trigonal Ge2InSe (space group P3m1), carriers: electrons
functional: hybrid DFT (HSE06)
effective mass m* of electrons along the axis of smallest mass from the HSE06 hybrid functional: 0.07 m_0
me* (HSE06, heaviest direction): 0.08 m_0
assured conduction-band density of states effective mass at the HSE06 level: 0.07 m_0
electron complexity factor (HSE06): 0.9
assured Fermi surface complexity factor for electrons from HSE06: 0.9
min[E_CB2(k) − E_CB1(k)] for k near the CBM (HSE06): 0.37 eV

trigonal InNd2O6Sc (space group P31m)
functional: r2SCAN+rVV10
shear modulus: 63 GPa
E-modulus: 167 GPa

tetragonal In3SnZn2 (space group P-4m2)
functional: DFT (r2SCAN)
E_form: 0.03 eV per atom

orthorhombic Al2LiPS2 (space group Cmc21)
functional: Boltzmann equation in r2SCAN
relative coherence contribution to the lattice thermal conductivity at 300 K (BTE, r2SCAN): 0.52 %
ratio of largest to smallest principal lattice thermal conductivity at 300 K from the phonon Boltzmann equation at the r²SCAN level: 3.79
minimum over directions of the lattice thermal conductivity κl at 300 K from r2SCAN Boltzmann transport: 11.17 W/m·K
average phonon broadening relative to mode frequency at 300 K from the BTE with the r2SCAN functional: 0.70 %
Tr(κL)/3 (r2SCAN, T = 300 K): 27.2 W/m·K

monoclinic B2O9Sb4 (space group P21)
functional: HSEsol
ε(0): 12.5

MoZnGa3 (space group R-3m)
functional: DFT (r2SCAN)
B0: 88 GPa

orthorhombic Al2B2Mn2Pd (space group Cmmm)
functional: DFT (r2SCAN)
E_form: -0.54 eV per atom

orthorhombic BaBi3Ca2 (space group Cmmm)
functional: rev-vdW-DF2
cell volume per atom: 48.5 A^3/atom

trigonal CaMg2Sb2 (space group P-3m1)
functional: r2SCAN with the gap of HSE06, with independent particles
k (film, λ = 365 nm): 2.40
thin-film refractive index (n) at λ = 365 nm: 4.33

tetragonal N3ScZr2 (space group P4/nmm), spin-orbit: if heavy
functional: phonons alone in r2SCAN, at 300 K
resistivity due to phonon scattering at 300 K, calculated with the r2SCAN functional and any correction for spin-orbit interaction: 17.26 micro-ohm cm
electron mean free path λ at 300 K (r2SCAN, with any SOC correction): 6.3 nm

triclinic Cs4Nb7O42Ti4TlZr7 (space group P1)
functional: r2SCANh
theoretical energy gap: 4.57 eV

tetragonal BiCsSn (space group P-4m2)
functional: Boltzmann equation in r2SCAN
relative coherence contribution to the lattice thermal conductivity at 300 K (BTE, r2SCAN): 16.99 %
ratio of largest to smallest principal lattice thermal conductivity at 300 K from the phonon Boltzmann equation at the r²SCAN level: 1.13
minimum over directions of the lattice thermal conductivity κl at 300 K from r2SCAN Boltzmann transport: 0.20 W/m·K
average phonon broadening relative to mode frequency at 300 K from the BTE with the r2SCAN functional: 5.81 %
Tr(κL)/3 (r2SCAN, T = 300 K): 0.21 W/m·K

O4SiZn2 phase II
functional: PBEsol, Reuss's bound at 300 K
PBEsol Reuss bulk modulus KR at 300 K: 140.7 GPa

trigonal C4LiNb5O2 (space group P-3m1)
functional: DFT (r2SCAN)
theoretical energy gap: 0.00 eV

monoclinic BeLi2SnTe4 (space group Pm)
functional: r2SCAN+rVV10
E_form: -0.53 eV per atom

orthorhombic AlAsCaO4 (space group Ccc2)
functional: DFT (r2SCAN)
shear modulus: 32 GPa
E-modulus: 84 GPa

cubic Ga12PdU4 (space group Im-3m)
functional: DFT (r2SCAN)
maximum atomic magnetic moment μ_max: 2.32 μB
magnetic polarization J: 0.00 T
modulus of the electron spin polarization P(EF): 0.00 %
FM stabilisation energy against the most favourable competing order: -58 meV per magnetic atom

Zr3C2N (space group P-3m1), spin-orbit: if heavy
functional: phonons alone in r2SCAN, at 300 K
phonon-limited electrical resistivity at 300 K: 12.21 micro-ohm cm
electron mean free path λ at 300 K (r2SCAN, with any SOC correction): 14.0 nm

SiB6 (space group R-3m)
functional: DFT (r2SCAN)
E_form: 0.05 eV per atom
experimental value: SiB6 (phase not stated): formation enthalpy -122 kJ/mol

monoclinic CoGe2Nd2 (space group C2/m)
functional: DFT (r2SCAN)
E_form: -0.70 eV per atom

cubic CCa6OSb2(100) surface (space group Fm-3m)
functional: DFT (r2SCAN)
remark: may be polar
γ_surf: 0.95 J/m^2

orthorhombic AlCd2KTe4 (space group Pmn21)
functional: DFT (r2SCAN)
net spin moment: 0.00 μB/atom

InPF6 (space group R-3), gap: G0W0
functional: the Bethe-Salpeter equation (on r2SCAN's bands)
BSE binding energy of the lowest singlet exciton: 1.396 eV
splitting between the lowest singlet and the lowest bright exciton: 0.000 meV
energy of the first non-dark singlet exciton relative to the lowest singlet: 0.000 meV
total oscillator strength of the lowest bright exciton: 12.32 per nm³
lowest bright exciton oscillator strength for optimally polarised light: 18.5 per nm³
ΔEST: 2130.6 meV

cubic CuY (space group Pm-3m)
functional: r2SCAN+rVV10
E_form: -0.21 eV per atom
experimental value: formation enthalpy -39 kJ/mol